Computed values

- Zn4SeS3 in P-43m, at 10 GPa: PBE+U volume 18.8 Å³/atom
- CrN in I4/mmm, -2.4% biaxial strain in the (100) plane: PBEsol volume 8.2 Å³/atom; vs experimental value: unstrained CrN (Fm-3m): volume = 8.92 Å³/atom (diffraction)
- Ge1 Sb2 Se2 Te2, free-standing 2D crystal, under an in-plane biaxial strain of +2.4%: r2SCAN (remark: doubtful) ionization energy 4.58 eV
- As1 In2 P1 in P$\bar{4}$m2: revPBE calculated smallest direct gap 0.235 eV
- Cd2SSe in C2: r2SCAN formation energy -0.77 eV/atom
- Cl3 Cs2 I3 Sn2 in P$\bar{4}$m2: PBEsol formation energy -1.41 eV/atom
- wurtzite carborundum, from an initial WZ structure: GFN1-xTB (tight binding) energy relative to the R3m structure -631.8 meV/atom
- PdCu5Sn2 in Pm: r2SCAN lattice constant a 4.774 Å, lattice constant b 4.386 Å, lattice constant c 5.506 Å, density 9.529 g/cm³, mean distance to the nearest neighbour 2.630 Å, β of the conventional cell 90.70 °